DFT results

crystal	symmetry	case	lab value	theory	atomic volume [Å³ per atom]
Rb2LiSbI6	Fm-3m	-	-	GGA-PBEsol	40.4
MgGeN2 (magnesium germanium nitride)	R-3m	-	-	WC	9.7
TiHf2NbC4	C2/m	-1.6% biaxial strain in the (100) plane	-	PET-OMat-S (machine-learned potential)	11.4
Ge3Bi2Te6	R3m	+0.5% biaxial strain in the (0001) plane	unstrained Ge3Bi2Te6 (R3m): volume 28.37 Å³/atom (diffraction)	rev-vdW-DF2	30.8
Sr2ZrTiO6	I4/m	at 6 GPa	-	PET-OMAD-S (machine-learned potential)	12.3
PbSiO3 (lead metasilicate)	Pm-3m	+0.8% biaxial strain in the (111) plane	unstrained PbSiO3 (P2/c): volume 14.93 Å³/atom (diffraction)	PET-OMat-S (machine-learned potential)	10.7
BaCaTi2O6	Fm-3m	-	-	MACE-MPA-0+D3(BJ) (machine-learned potential)	12.2
SnSi3O8	C2/m	-1% uniaxial strain along [010]	-	GGA-PBEsol	8.8
Mo4S4SeTe3	Pm	-	-	PBE+D3(BJ)	20.6
Sr2CaO3	P-3m1	+1.2% biaxial strain in the (0001) plane	-	rigid-ion Morse (force field)	16.0
ZrTi3Si2Ge2	Pm	at 8 GPa	-	GGA-PBE	15.5
K2TaNbO6	P4/mmm	-	-	PET-OMat-S (machine-learned potential)	13.2
Zr2InSi	P63/mmc	-	-	GGA-PBEsol	21.7
TiHfCN	R-3m	-	-	r²SCAN	11.0
SnGe3HfSiN8	Pm	-0.75% uniaxial strain along [100]	-	MACE-MPA-0 (machine-learned potential)	13.7
ScInC3N6	R3c	-	-	r²SCAN	13.8